First-principles data

AgTi2 (space group No. 139) by EAM (force field) => volume 17.9 Å³ per atom
MgAs2 (space group No. 98), under 4 GPa by PET-MAD-S 1.6 (machine-learned potential) => volume 22.4 Å³ per atom
Co4N (space group No. 221) by vdW-DF2 => volume 11.1 Å³ per atom
AuRhTe2 (space group R-3m) by DFT-PBEsol => volume 26.4 Å³ per atom
ordered GaSe0.75S0.25 (space group No. 186), (0001) in-plane biaxial strain of +1.2% by rVV10 => volume 25.3 Å³ per atom
AlZn3 (space group No. 12), (010) in-plane biaxial strain of +2% by r2SCAN-L => volume 15.2 Å³ per atom
LiO (space group No. 12), under 1.5 GPa by PET-MAD-S 1.6 (machine-learned potential) => volume 8.6 Å³ per atom [measured: LiO (P63/mmc) at ambient pressure: volume = 8.47 Å³/atom (diffraction)]
Pd4Mo (space group No. 166), (0001) in-plane biaxial strain of +1.5% by hybrid DFT (HSE06) => volume 15.2 Å³ per atom